Simulation summary

crystal & space group & case & theory & remark & result & experiment \\
\hline
PbNb$_{15}$N$_{20}$ & #8 & - & r2SCAN & - & computed band gap E$_{g}$ 0.0 eV & - \\
HoCu11Si & C2/m & - & r2SCAN & - & bulk modulus K 145 GPa & - \\
rhombohedral AlCdSbTe & R3m, No. 160 & - & r2SCAN & - & V/N 32 A^3/atom & - \\
triclinic Al$_{15}$Ag$_{16}$SbTe$_{8}$Se$_{24}$ (1$\bar{1}$0) & P1, No. 1 & - & r2SCAN & - & surface formation energy 0.4 J/m² & - \\
monoclinic Ir$_{2}$Y$_{5}$O$_{12}$ & C2/m, No. 12 & - & r2SCAN+rVV10 & - & E$_{form}$ -2.9 eV atom⁻¹ & - \\
tetragonal HgNa$_{2}$O$_{2}$ & I4/mmm, No. 139 & - & r2SCAN & - & V/N 15 A^3/atom & volume 15.49 Å³/atom (diffraction) \\
rhombohedral Zn$_{2}$TeSe & R3m, No. 160 & Cl interstitial defect & r2SCAN+rVV10 & - & volume change on inserting one Cl atom 26.3 Å^3; Cl-induced change in net cell magnetic moment (one atom added) 1 Bohr magnetons & - \\
Cu2ZnSiTe2S2 & C2 & - & derived from a search for surface states (r2SCAN) & a learned potential puts a cut that couldn't be used 0.09 J/m² lower & surface band gap as a percentage of the bulk gap at the semi-local level 40 % & - \\
hexagonal SnAlZr$_{4}$C$_{2}$ (20$\bar{2}$1) & P$\bar{6}$m2, No. 187 & - & r2SCAN & - & surface formation energy 1.8 J/m² & - \\
orthorhombic Ti$_{2}$CaSrO$_{6}$ & Pmc2$_{1}$, No. 26 & - & r2SCAN & - & volumetric mass density 4.57 g/cm^3; energy above the convex hull of competing phases 13 meV/atom; E$_{coh}$ per atom 6.47 eV atom⁻¹ & - \\
Pb18MnTiO22 & I4 & (100) surface & r2SCAN+rVV10 & - & surface formation energy 0.7 J/m² & - \\
wurtzite GaAs & P6$_{3}$mc, No. 186 & - & r2SCAN+rVV10 & - & CBM effective mass 0.09 mₑ & GaAs (phase not stated): electron mass 0.067 m_e (isotropic) \\
orthorhombic Ti$_{2}$Ca$_{2}$SrO$_{7}$ (010) & Cmc2$_{1}$, No. 36 & - & r2SCAN & perhaps lowered by a distortion & surface formation energy 1.1 J/m² & - \\
τ-boride Al$_{2}$Co$_{21}$B$_{6}$ (111) & - & - & RPBE & - & DFT (RPBE) adsorption energy for O* -0.36 eV & - \\
orthorhombic Ti$_{2}$LuNaO$_{6}$ (110) & Pmn2$_{1}$, No. 31 & - & r2SCAN & - & surface formation energy 1.3 J/m² & - \\
tetragonal Zr$_{2}$Sb (001) & I4/mmm, No. 139 & - & RPBE & on (001), next to Zr & E$_{a}$(H$_{2}$O(g) dissociative adsorption, RPBE) 0.39 eV; dissociation barrier of adsorbed H$_{2}$O (RPBE) 0.81 eV; DFT-RPBE transition state energy for dissociative chemisorption of H$_{2}$O 0.39 eV; E$_{ads}$(dissociated H$_{2}$O, adjacent fragments, RPBE) -1.21 eV & - \\
monoclinic Zn$_{7}$MgTe$_{8}$O$_{32}$ (10$\bar{1}$) & C2, No. 5 & - & r2SCAN & - & surface formation energy 1.8 J/m² & - \\
cubic Ir$_{7}$Co & Fm$\bar{3}$m, No. 225 & - & r2SCAN & - & bulk modulus K 349 GPa & - \\
triclinic TlAs & P$\bar{1}$, No. 2 & - & r2SCAN+rVV10 & - & E$_{form}$ 0.0 eV atom⁻¹ & - \\
hexagonal PbPd$_{4}$Sb$_{3}$ (10$\bar{1}$2) & P$\bar{6}$m2, No. 187 & - & r2SCAN & - & surface formation energy 0.8 J/m² & - \\
Heusler AlVCo$_{2}$ (211) & - & - & r2SCAN & - & WF 4.1 eV & - \\
orthorhombic Zr$_{2}$Hf$_{2}$O & Cmce, No. 64 & - & r2SCAN & - & shear modulus μ 75 GPa; tensile modulus 190 GPa & - \\
rhombohedral VRh$_{15}$Co$_{8}$S$_{32}$ & R$\bar{3}$m, No. 166 & - & r2SCAN & - & E$_{form}$ -0.6 eV atom⁻¹ & - \\
orthorhombic ZnCd$_{2}$Se$_{3}$ & Imm2, No. 44 & - & an optimally tuned hybrid (PBE-based, with a spin-orbit correction) & - & computed E$_{g}$,dir − E$_{g}$,fund (OT hybrid functional) 0.00 eV & - \\
ErPdPb & P-62m & - & r2SCAN & - & V/N 22 A^3/atom & - \\
monoclinic Ni$_{4}$B$_{3}$ & - & Al interstitial defect & r2SCAN & - & insertion voltage for a single Al atom -0.59 V; volume change on inserting one Al atom 17.4 Å^3; Al-induced change in net cell magnetic moment (one atom added) 0.00 Bohr magnetons & - \\
rhombohedral Zn$_{4}$Se$_{3}$S & R3m, No. 160 & - & r2SCAN+rVV10 & - & ECS flatness 1; weighted surface energy of the Wulff shape 0.57 J/m²; sphericity (Wulff construction) 0.90 & - \\
tetragonal Nb$_{4}$N$_{5}$ (100) & I4/m, No. 87 & - & r2SCAN & - & surface formation energy 1.7 J/m² & - \\
tetragonal Ga$_{2}$TeS$_{2}$ & I4$_{1}$md, No. 109 & - & G₀W₀@r2SCAN (with r2SCAN's spin-orbit coupling added) & - & computed lowest direct energy gap at the G0W0 level including spin–orbit interaction 3.48 eV; computed minimum direct gap minus fundamental gap from G0W0 with spin-orbit coupling 0.08 eV & - \\
orthorhombic ZnH$_{4}$P$_{2}$O$_{4}$ & Pmma, No. 51 & - & r2SCAN+rVV10 & - & shear modulus μ 13 GPa; tensile modulus 35 GPa & - \\
Mo3CoB3 & Cmcm & (131) surface, no spin & r2SCAN & - & surface formation energy 3.3 J/m² & - \\
hexagonal ZnSrOTe (10$\bar{1}$0) & P6$_{3}$mc, No. 186 & - & r2SCAN+rVV10 & - & semilocal electron affinity χ = E$_{vac}$ − E$_{C}$ 2.14 eV; VBM depth below vacuum (semi-local functional) 4.71 eV & - \\